Computed values

Within r²SCAN, Y₆Cu₂C (P2₁/c) is found to have an avg. Bader vol. (Y) of 20.4 Å^3, an avg. Bader vol. (Cu) of 37.0 Å^3 and an avg. Bader vol. (C) of 19.9 Å^3.

Within r²SCAN, Nb₄InC₃ (P6₃/mmc) is found to have an avg. Bader vol. (Nb) of 12.7 Å^3, an avg. Bader vol. (In) of 22.9 Å^3 and an avg. Bader vol. (C) of 11.5 Å^3.

BaMg₃In₂ (P6₃/mmc) was studied in r²SCAN, where its first-neighbor distance r(Mg–In) equals 2.91 Å, its minimum Mg–Mg interatomic distance equals 3.12 Å and its first-neighbor distance r(Ba–In) equals 3.63 Å.

MnGeF6 (P21/c) was studied in r2SCAN+U shifted to the HSE06 gap, where its refractive index in the long-wavelength limit equals 1.44, its high-frequency dielectric constant equals 2.08, its refractive index at 589 nm equals 1.45, its long-wavelength Δn equals 0.001, its birefringence value (Δn) at λ = 589 nm equals 0.002 and its ν_d equals 76.

LaCmO₂Br₂ (P4mm) was studied in r2SCAN+rVV10, where its main component V_zz of the EFG tensor at La equals 8.29 ×10²¹ V/m², its La quadrupolar asymmetry parameter η_Q equals 0.00, its La quadrupolar coupling constant C_Q (absolute value) equals 41.3 MHz, its highest-frequency La NQR line equals 8.85 MHz, its main component V_zz of the EFG tensor at O equals -1.08 ×10²¹ V/m² and its O quadrupolar asymmetry parameter η_Q equals 0.85.

La2IrAg (P21/m) was studied in r²SCAN, where its minimum Ag–Ag interatomic distance equals 2.85 Å and its first-neighbor distance r(La–Ir) equals 2.90 Å.

Within r²SCAN, CaCeReH₆ (F4̄3m) is found to have a K/G of 1.73, a speed of longitudinal sound waves of 4.57 km s⁻¹, a transverse speed of sound of 2.62 km s⁻¹, an average acoustic velocity of 2.91 km s⁻¹, a Debye temperature T_D of 388 K and a κ_L,min of 1.1 W m-1 K-1.

Within r²SCAN, Sc₃WB₇ (Cmcm) is found to have a main component V_zz of the EFG tensor at W of 25.2 ×10²¹ V/m² and a W quadrupolar asymmetry parameter η_Q of 0.38.

Bi₄O₅F₂ (P2₁) was studied in r²SCAN, where its Bi 6s orbital occupancy per atom equals 1.7, its mean energy of the filled bismuth 6s states measured from the valence band edge equals -8.03 eV, its Bi 6p orbital occupancy per atom equals 1.4, its mean energy of the filled bismuth 6p states measured from the valence band edge equals -3.20 eV, its O 2p orbital occupancy per atom equals 5.0 and its mean energy of the filled oxygen 2p states measured from the valence band edge equals -2.29 eV.

Pt(NH3)2(OH)Cl·H2O (P21/c) was studied in r2SCAN+rVV10, where its avg. Bader vol. (N) equals 14.0 Å^3, its avg. Bader vol. (H) equals 2.8 Å^3, its avg. Bader vol. (Pt) equals 20.9 Å^3, its avg. Bader vol. (O) equals 17.3 Å^3 and its avg. Bader vol. (Cl) equals 31.1 Å^3.

LiTaOsSn (F-43m) was studied in r2SCAN+SOC, where its hole-band spin splitting equals 0.00 meV, its valence-band spin-splitting constant equals 0.14 eV Å, its SOC-induced conduction-band spin splitting equals 7 meV and its coefficient α of the linear-in-k spin splitting in the conduction band equals 0.25 eV Å.

HfAs₂ (hafnium diarsenide) (Pnma) was studied in r²SCAN, where its shear elastic modulus equals 80.4 GPa, its tensile modulus equals 198 GPa, its Poisson ratio equals 0.23, its calculated density equals 9.66 g/cc, its bulk modulus B equals 121 GPa and its universal anisotropy index (5G_V/G_R + K_V/K_R − 6) equals 0.16.

Within r²SCAN, TaV₂Fe₃ (P4/mmm) is found to have a net spin moment of 0.49 μB/atom.

Within HSE, neltnerite (CaMn₆SiO₁₂) is found to have a calculated band gap of 2.19 eV.

RhF₃ (rhodium trifluoride) (Pnma) was studied in r²SCAN, where its avg. Bader vol. (Rh) equals 11.8 Å^3 and its avg. Bader vol. (F) equals 12.2 Å^3.

Within r²SCAN, Mg₅ZrAu₄ (P4/mmm) is found to have a first-neighbor distance r(Mg–Au) of 2.80 Å and a first-neighbor distance r(Mg–Zr) of 3.21 Å.

WMoTe₂Se₂ (P3m1) was studied in r2SCAN shifted to the HSE06 gap+SOC, where its refractive index for 589 nm light polarised normal to the c axis equals 4.61 and its refractive index n_c at 589 nm equals 3.66.

Y2Zr (I4/mmm) was studied in r²SCAN, where its unscreened free-electron (Drude) plasma energy equals 2.19 eV, its energy of the lowest plasmon mode equals 13.26 eV, its −ε_1/ε_2 at 633 nm equals 0.24, its solar absorptance of an opaque sample equals 40 %, its luminous transmittance of a 10 nm thick film equals 29 % and its interband ε_2 averaged over 800–2500 nm equals 45.

Ca₃Pd₇B₂ (R3̄m) was studied in r²SCAN, where its absorption cross section per unit volume of a small sphere in water from 400 to 700 nm equals 22 μm²/μm³ and its absorption cross section per unit volume of a small sphere in water from 700 to 1350 nm equals 5.0 μm²/μm³.

Within r2SCAN+U, Cs4CaPu3O12 (R-3) is found to have a net spin moment of 0.30 μB/atom.

Within r2SCAN+U, α-PbNi(SeO₃)₂ is found to have a ⟨μ_spin(Ni)⟩ including induced moments of 2 Bohr magnetons.

HfTa₃C₂As₂ (P3m1) was studied in r²SCAN (remark: metallic, and in good metals electrons carry most of the heat), where its κ_e (Wiedemann–Franz, 300 K) equals 35 W m-1 K-1, its K/G equals 1.57, its speed of longitudinal sound waves equals 5.63 km s⁻¹, its transverse speed of sound equals 3.30 km s⁻¹, its average acoustic velocity equals 3.66 km s⁻¹, its Debye temperature T_D equals 447 K and its κ_L,min equals 1.1 W m-1 K-1.

TlCeNbO₅ (C2/c) was studied in r²SCAN, where its main component V_zz of the EFG tensor at Tl equals -10.9 ×10²¹ V/m², its Tl quadrupolar asymmetry parameter η_Q equals 0.92, its main component V_zz of the EFG tensor at Ce equals 14.6 ×10²¹ V/m², its Ce quadrupolar asymmetry parameter η_Q equals 0.89, its main component V_zz of the EFG tensor at Nb equals -1.08 ×10²¹ V/m² and its Nb quadrupolar asymmetry parameter η_Q equals 0.10.

Ca(OH)I (C2/m) was studied in r2SCAN+rVV10, where its conduction-band effective mass equals 0.33 m₀.

Within r2SCAN+rVV10, SbAsSe3 (Pnma) is found to have a Se 4p orbital occupancy per atom of 4.4 and a mean energy of the filled selenium 4p states measured from the valence band edge of -2.77 eV.

Measurements on GaSe (P-6m2) find a bulk modulus of 34 GPa (give or take 2, by compression). Measurements on GaSe (phase not stated) find a pressure slope of the gap of -65 meV/GPa (indirect, optical absorption threshold). GaSe (C2/m) was studied in r2SCAN+rVV10, where its band-gap shift per unit pressure equals -92.8 meV/GPa, its calculated band gap volume deformation potential equals 2.07 eV, its calculated rate of change of the minimum vertical gap with the natural logarithm of volume equals 2.07 eV and its bulk modulus B equals 22.3 GPa.

Within r2SCAN+rVV10 shifted to the HSE06 gap, Rb₃KS₂ (P4̄m2) is found to have a refractive index in the long-wavelength limit of 1.77, a high-frequency dielectric constant of 3.14, a refractive index at 589 nm of 1.85, a long-wavelength Δn of 0.000, a birefringence value (Δn) at λ = 589 nm of 0.001 and a ν_d of 13.

Within r²SCAN, La₃NiRh₂In₂Sn (Amm2) is found to have an absorption cross section per unit volume of a small sphere in water from 400 to 700 nm of 15 μm²/μm³ and an absorption cross section per unit volume of a small sphere in water from 700 to 1350 nm of 5.0 μm²/μm³.

Ba₄AsS₂ (Cmcm) was studied in r2SCAN+rVV10, where its log-log slope of magnetic moment versus volume equals 0.34 and its bulk modulus B equals 34.0 GPa.

Within r2SCAN+U, NiCrO₄ (nickel chromate) (C2/m) is found to have a net spin moment of 0.33 μB/atom.

GdCrPoO6 (P-31c) was studied in r2SCAN shifted to the HSE06 gap, where its refractive index in the long-wavelength limit equals 2.44, its high-frequency dielectric constant equals 5.96, its refractive index at 589 nm equals 3.28, its long-wavelength Δn equals 0.545, its birefringence value (Δn) at λ = 589 nm equals 1.475 and its photon energy hν at the 1 per micron onset of direct absorption equals 2.07 eV.

Ti5Al2C3 (R-3m) was studied in r²SCAN, where its imaginary part of the dielectric constant due to interband transitions at 0.5 eV equals 41, its imaginary part of the dielectric constant due to interband transitions at 0.75 eV equals 28, its imaginary part of the dielectric constant due to interband transitions at 1 eV equals 24, its imaginary part of the dielectric constant due to interband transitions at 1.25 eV equals 18, its imaginary part of the dielectric constant due to interband transitions at 1.5 eV equals 19 and its imaginary part of the dielectric constant due to interband transitions at 2 eV equals 16.